According to PET-MAD-S 1.6 (machine-learned potential), trigonal InAlN$_{2}$ (P3m1) (under uniaxial strain of +3% in the [0001] direction) has a volume per atom of 13.1 Å3/atom.
At the PET-OMat-S (machine-learned potential) level, tetragonal Cr$_{2}$As (P4/nmm) (-1% isotropic strain within the (001) plane) shows a strain energy per atom of 2.148 meV/atom and a mean biaxial stress (tension positive) of -2.741 GPa.
At the EAM (force field) level, orthorhombic Fe$_{2}$PtCo (Pmmm) shows an incompressibility of 170 GPa.
At the HSE06@PBE level, NaLiS2 (P3m1) (-1.5% biaxial strain in the (0001) plane) shows a calculated direct band gap of 2.154 eV.
At the r2SCAN meta-GGA level, rhombohedral HgSnGeO (R3m) shows a ΔH$_{f}$ of -0.20 eV/atom.
According to DFT (PBE), trigonal Ho$_{2}$Pr$_{2}$Co$_{2}$As$_{5}$ (P$\bar{3}$m1) has a volume per atom of 22.2 Å3/atom.
According to r2SCAN+rVV10, rhombohedral Ni$_{2}$STe (R3m) has an average DOS within approximately ±0.2 eV of the Fermi level of 0.544 states/eV per atom and an average v$_{F}$ of 5.434 10⁵ m/s.
At the PET-MAD-S 1.6 (machine-learned potential) level, tetragonal BaNiS$_{2}$ (P4/nmm) (under uniaxial strain of -1% in the [001] direction) shows a volume per atom of 21.5 Å3/atom. When unstrained BaNiS2 (P4/nmm) is measured, the volume is 21.82 Å³/atom (diffraction).
According to MACE-MPA-0 (machine-learned potential), cubic Cu$_{2}$CoSn (Fm$\bar{3}$m) (external pressure of 2 GPa) has a volume per atom of 13.7 Å3/atom.
At the DFT (PBEsol) level, tetragonal InAlPSb (P$\bar{4}$m2) (under uniaxial strain of -3% in the [100] direction) shows a volume per atom of 26.7 Å3/atom.
According to r2SCAN meta-GGA, rhombohedral GaAlSb$_{2}$ (R3m) has an electron effective mass m* of 0.05 m₀.
At the DFT (PBE) level, trigonal CaAs$_{2}$O$_{6}$ (P$\bar{3}$1m) shows a calculated direct band gap of 3.595 eV.